DFT results

formula	symmetry	case	functional	calculated band gap [eV]	observed
InGa2Al3As6	Cm, no. 8	at the lattice parameters of InGa2Al3P6	PBE0@PBE	2.39	-
iron digermanide	Fmmm, no. 69	under biaxial strain of +2% in the (001) plane, other dimensions fixed	DFT-PBE	0.00	unstrained FeGe2 (I4/mcm): band gap 0 eV (metallic, no gap)
Na2HfMoO6	R3, no. 146	-	GW (G₀W₀@PBE)	3.05	-
In3P2As	C2221, no. 20	-	MS2	0.51	-
h-BN	P63/mmc	+3% biaxial strain in the (0001) plane	rev-vdW-DF2	3.25	unstrained BN (hexagonal, P63/mmc): band gap 6.0 eV
CoNi3SiGe3	Pm	+2.25% shear strain between [100] and [010]	DFT-PBEsol	0.00	-
Li3VO4	Pmn21	+1.6% uniaxial strain along [010]	r2SCANh	5.17	unstrained Li3VO4 (Pmn21): optical gap 3.87 eV (single crystal, UV-visible transmission edge)
LiPd	Pm-3m, no. 221	at the lattice parameters of MgPd	DFT (LDA)	0.00	-